Computed values

crystal	symmetry	system	functional	remark	result	measured
rock salt ScN	Fm-3m, No. 225	-	PBEsol	-	volume per atom 11.1 Å³ per atom	volume = 10.94 Å³/atom (diffraction)
zinc blende Si0.5Ge0.5	F-43m, No. 216	-	LDA	-	Voigt–Reuss–Hill shear modulus 62.49 GPa; Young's modulus (Voigt–Reuss–Hill average) 150.9 GPa; elastic stiffness coefficient c11 148.8 GPa; elastic stiffness coefficient c12 54.31 GPa; elastic stiffness coefficient c44 75.38 GPa	-
ordered Na0.5Li0.5TaO3	R32, No. 155	+3% uniaxial deformation along [1-100]	PBE	-	volume per atom 11.8 Å³ per atom	-
TiSi3O8	P3m1, No. 156	-	SevenNet-l3i5+D3(BJ) (machine-learned potential)	-	heat of formation -2.79 eV/atom	-
Fe6PtCo	P4/mmm	-	LDA	-	density of electronic states g(E) within roughly 0.2 eV on either side of the Fermi level 0.869 states/eV per atom; spin polarisation in the vicinity of the Fermi level -24.48 %; maximum local spin moment 2.588 μB	-
ScBiFe2O6	R3	-	PBE	-	density of electronic states g(E) within roughly 0.2 eV on either side of the Fermi level 0.515 states/eV per atom; spin polarisation in the vicinity of the Fermi level -99.99 %; maximum local spin moment 3.586 μB	-
Th2CeO6	Immm, No. 71	+1.6% uniaxial deformation along [001]	PBEsol	-	volume per atom 14.0 Å³ per atom	-
CaMg14Nb	P-6m2	-	rev-vdW-DF2	-	density of electronic states g(E) within roughly 0.4 eV on either side of the Fermi level 0.616 states/eV per atom	-
NaGe2	P-3m1	-	PBE	-	minimum optical phonon frequency ω_min at the Γ point (imaginary modes negative) 103.8 cm-1	-
ordered InAs0.75Sb0.25	P3m1, No. 156	-	PBE	-	elastic stiffness coefficient c44 18.82 GPa	-
ordered SnPbS0.5Se1.5	Pm, No. 6	-	GLLB-SC	-	electron band mass 0.22 m₀	-
HfMo2N3	P-6m2, No. 187	biaxially strained by +1.5% in the (10-10) plane	PBE	-	calculated band gap 0.00 eV	-
ordered GeS0.125Se0.875	Pm, No. 6	biaxially strained by +2.4% in the (001) plane	LDA	-	volume per atom 21.9 Å³ per atom	-
Ge2BiGa3S8	C222, No. 21	-	PBEsol	-	density of electronic states g(E) within roughly 0.4 eV on either side of the Fermi level 0.217 states/eV per atom	-
SnSSe	-	two-dimensional crystal	r2SCAN+rVV10	doubtful	ionization potential (IP) 6.51 eV	-
Sc2Ge2S5	P-3m1, No. 164	-	HSE06	-	calculated direct gap Eg,dir 1.364 eV	-
wurtzite MgO	-	biaxially strained by +1.5% in the (0001) plane	HSE03	-	calculated band gap 4.57 eV	unstrained MgO (rock salt, Fm-3m): band gap = 7.7 eV
Be4SeS3	P-43m	-	PBEsol	-	volume per atom 14.8 Å³ per atom	-
TaWMo	Fmm2, No. 42	+1.5% uniaxial deformation along [100]	EAM (force field)	-	strain energy per atom 2.998 meV/atom; uniaxial stress (+ tensile, − compressive) 3.861 GPa	-
La2Ni17B3	R-3m, No. 166	-	PBE	-	heat of formation -0.13 eV/atom	-
TiBr4	C2/c, No. 15	biaxially strained by +1.2% in the (001) plane	PBE	-	electron band mass 3.50 m₀	-
ordered Cd0.5Zn0.5SnO2	Imm2, No. 44	6 GPa	HSE06@PBE	-	calculated band gap 0.92 eV	-
Sn2S3Se	-	sheet	r2SCAN+rVV10	doubtful	E_vac − E_CBM 5.17 eV	-
Ce3ZrO8	C2/m, No. 12	20 GPa	PBEsol	-	minimum optical phonon frequency ω_min at the Γ point (imaginary modes negative) 120.7 cm-1	-